Calculated properties

formula, symmetry, case, method, remark, result, lab value
C3Si, "P3m1, #156", -, GFN1-xTB (tight binding), -, mean atomic volume 8 A^3/atom, -
Rb3NiV2O8, "P-3m1, #164", -, PBE+U, -, a-axis lattice constant 5.879 Å; length of lattice vector c 7.874 Å, -
Ba2ScTaO6, "P4/mmm, #123", "P4/mmm-type order, 67% pairs of dissimilar atoms", SCAN, -, me* 0.62 m₀, -
GeZnSSe, "Pmm2, #25", -, rSCAN, doubtful: it includes the strain energy of another functional's geometry, heat of formation -0.4 eV/atom, -
Ge3N4, I-43d, -, SCAN, -, mean atomic volume 11 A^3/atom, -
Ba2TiNbO6, "P4/mmm, #123", -, GGA-PBE, "doubtful: the k-mesh, or the interpolation on it, may be too coarse", electronic DOS in a window of about ±0.2 eV centered on the Fermi energy 0.200 states/eV per atom, -
VTi3Si2Ge2, "Pm, #6", fixed HfTi3Si2Ge2 cell, r²SCAN, -, electronic DOS in a window of about ±0.2 eV centered on the Fermi energy 0.539 states/eV per atom, -
rutile (titanium dioxide), -, "(001) biaxial strain, ε = -2%", r²SCAN, -, mean atomic volume 10 A^3/atom, unstrained TiO2 (P42/mnm): volume 10.41 Å³/atom (diffraction)